GW (G₀W₀@HSE06) predicts that SiGe4 [R-3m] has a calculated smallest direct gap of 1.229 eV. In the lab, Si0.2Ge0.8 (hexagonal (lonsdaleite, 2H) random alloy, P63/mmc) shows a band gap of 0.57 eV (nanostructure, 4 K, photoluminescence).